First-principles data

Task: estimate the r2SCAN+rVV10 result for Pt₄Ga₃I in P4/mmm, tetragonal.
Answer: atomic volume 20.1 Å3/atom

Task: estimate the r2SCAN result for the (041) surface of Pb3In2Te3I2 in Cmcm.
Answer: surface formation energy 0.10 J/m^2

Task: estimate the r2SCAN+rVV10 result for Ca₃SnS₄ in I4₁32, cubic.
Answer: E_f -1.95 eV per atom

Q: What does r2SCAN+U give for MgCoHfO₄ in P4₁22, tetragonal?
A: The atomic volume is 11.7 Å3/atom.

Q: What does r2SCAN give for a (112̄3)-oriented Ta₄MnAl₇ surface in R3̄m, rhombohedral?
A: The surface formation energy is 2.09 J/m^2.

Q: What does r2SCAN give for Ca2YMg2Ge2O8(AsO4) in I41/acd?
A: The E_f is -2.68 eV per atom.

Q: What does r2SCAN give for CuAl2PN4 in Pnma?
A: The atomic volume is 10.2 Å3/atom.

Task: estimate the r2SCAN result for Ni₂₄Ge₂₄C in Pm, monoclinic (without spin polarization).
Answer: atomic volume 13.3 Å3/atom

Q: What does r2SCAN give for the (210) surface of Pb3O4 in Pbam?
A: The surface formation energy is 0.29 J/m^2.

In experiments on YInO3 (P63cm), the volume is 13.86 Å³/atom (diffraction).
Task: estimate the r2SCAN result for YInO3 in Pnma.
Answer: atomic volume 12.9 Å3/atom

Task: estimate the r2SCAN result for Li₂Zr₇N₁₀ in C2/m, monoclinic.
Answer: magnetic moment per atom 0.00 μB/atom

Q: What does B3LYP give for CuAlTeS in Cc, monoclinic?
A: The magnetic moment per atom is 0.00 μB/atom.

Q: What does r2SCAN+rVV10 give for NaSn₂Sb₂ in R3̄m, rhombohedral?
A: The E_f is -0.20 eV per atom.

Task: estimate the r2SCAN result for a (011)-oriented Ba₆Sc₂Te₃O₁₈ surface in Immm, orthorhombic.
Answer: surface formation energy 1.16 J/m^2

Q: What does the study of adsorption in HSE06 (starting from r2SCAN's structures) give for a (001)-oriented YPaO₄ surface in C2/m, monoclinic?
A: The H₂O adsorption energy (HSE06) is -0.55 eV.

Q: What does r2SCAN give for Ru₄Rh₅ in I4/mmm, tetragonal?
A: The magnetic moment per atom is 0.00 μB/atom.